First-principles data

La₂ReO₅ (I4/m) / hybrid DFT (HSE06) / atomic volume: 15.0 Å³/atom
Bi₂₄TiSb₇Te₄₈ (Cm) / r2SCAN+rVV10 / atomic volume: 35.6 Å³/atom
Nb6PdPt (Pm-3) / DFT (r2SCAN) / atomic volume: 17.3 Å³/atom
YNiSn (Pnma) / r2SCAN+rVV10 / atomic volume: 20.0 Å³/atom [experiment: volume = 20.23 Å³/atom (diffraction)]
Li4V5O10 (P1) / r2SCAN+U / atomic volume: 9.4 Å³/atom
BiCuOTe (P4/nmm) / DFT (r2SCAN) / atomic volume: 19.6 Å³/atom
Li₂LaCu₉ (R3̄m) / DFT (r2SCAN) / atomic volume: 14.5 Å³/atom
LaRh (Cmcm) / DFT (r2SCAN) / atomic volume: 23.6 Å³/atom
Ba3Al3N5 (P-1) / hybrid DFT (HSE06) / atomic volume: 16.1 Å³/atom
HfZrC (Imma) / DFT (r2SCAN) / atomic volume: 16.9 Å³/atom
Pt₃Rh₂Se₁₀ (C2/m) / r2SCAN+rVV10 / atomic volume: 20.0 Å³/atom
Ca₂RhZn₆ (P3̄m1) / DFT (r2SCAN) / atomic volume: 17.9 Å³/atom
Ag₈Cd₄ZrSi₃S₁₆ (I4̄m2) / r2SCANh / atomic volume: 22.8 Å³/atom
TaPd₂Cu (Pmmn) / DFT (r2SCAN) / atomic volume: 14.5 Å³/atom
Y2CSe (R-3m) / r2SCAN+rVV10 / atomic volume: 20.0 Å³/atom
CuZnGaS₃ (I4̄2d) / r2SCAN+rVV10 / atomic volume: 18.7 Å³/atom
LiInAl₄S₈ (F4̄3m) / DFT (r2SCAN) / atomic volume: 18.8 Å³/atom
LaGaSe₂ (R3̄m) / r2SCAN+rVV10 / atomic volume: 29.1 Å³/atom
Ta₂Pt₃S₈ (Pbam) / r2SCAN+rVV10 / atomic volume: 19.8 Å³/atom
Cu2HgSiSe3S (Cm) / DFT (r2SCAN) / atomic volume: 21.6 Å³/atom
Pd₅Ag₂Sn (I4/mmm) / DFT (r2SCAN) / atomic volume: 16.0 Å³/atom
TlHP₂O₇ (P2₁/c) / r2SCAN+rVV10 / atomic volume: 12.7 Å³/atom [experiment: volume = 12.65 Å³/atom (295 K, diffraction)]
thortveitite-type dicalcium diarsenate (C2/m) / hybrid DFT (HSE06) / atomic volume: 14.5 Å³/atom
Mo5As4 (I4/m) / DFT (r2SCAN) / atomic volume: 17.0 Å³/atom